First-principles data

Experimentally, HfO2 (P21/c) has a volume of 11.53 Å³/atom (diffraction).
Q: What does PBEsol give for rutile hafnia (#136)?
A: The atomic volume is 12.3 Å³ per atom.

Q: What does r²SCAN give for monoclinic Sn2HfSiO8 (#6)?
A: The atomic volume is 11.1 Å³ per atom.

Experimentally, Au (Fm-3m) has a volume of 16.88 Å³/atom (293 K, diffraction).
Q: What does EAM (force field) give for cubic gold (Au) (#225)?
A: The atomic volume is 16.9 Å³ per atom.

Task: estimate the SevenNet-0 (machine-learned potential) result for orthorhombic NiCuCoRh (#25) (Pmm2 configuration, 100% heteroatomic pairs).
Answer: atomic volume 12.1 Å³ per atom

Task: estimate the PBEsol result for AlNbO4 (P-4m2) (at 6 GPa).
Answer: atomic volume 9.4 Å³ per atom

When unstrained GaP (F-43m) is measured, the volume is 20.24 Å³/atom (diffraction).
Q: What does PET-OMat-S (machine-learned potential) give for wurtzite gallium phosphide (#186) ((0001) biaxial strain, ε = +1.5%)?
A: The atomic volume is 21.4 Å³ per atom.

Q: What does PBE+D3(BJ) give for trigonal ordered Cd0.5Zn0.5S0.5Se0.5 (#156)?
A: The atomic volume is 23.8 Å³ per atom.

Task: estimate the r²SCAN result for HfCd2 (Fd-3m).
Answer: atomic volume 20.6 Å³ per atom

Q: What does PBEsol+D3 give for orthorhombic In6PAs3Sb2 (#25)?
A: The atomic volume is 29.6 Å³ per atom.

Task: estimate the PBEsol result for monoclinic Al6FeMo (#12) ((100) biaxial strain, ε = +2.4%).
Answer: atomic volume 14.6 Å³ per atom

Task: estimate the PET-OMat-S (machine-learned potential) result for tetragonal WRuO5 (#107).
Answer: atomic volume 17.5 Å³ per atom

Measurements on unstrained SiC (24-layer polytype, R3m) find a volume of 10.37 Å³/atom (diffraction).
Task: estimate the MEAM (force field) result for 24R-SiC (R3m) (+1% biaxial strain in the (0001) plane).
Answer: atomic volume 10.5 Å³ per atom

Task: estimate the PBEsol result for monoclinic Zn3SnO4 (#8).
Answer: atomic volume 13.1 Å³ per atom

Q: What does PBEsol give for tetragonal SnHfPb2O6 (#123) (pressure: 20 GPa)?
A: The atomic volume is 12.5 Å³ per atom.

As measured, GeTe2O6 (P21/c) has a volume of 14.81 Å³/atom (293 K, diffraction).
Task: estimate the r²SCAN result for monoclinic GeTe2O6 (#14).
Answer: atomic volume 15.3 Å³ per atom

Task: estimate the PBE result for trigonal Al3P2As (#156) (+0.75% [0001] uniaxial strain).
Answer: atomic volume 21.9 Å³ per atom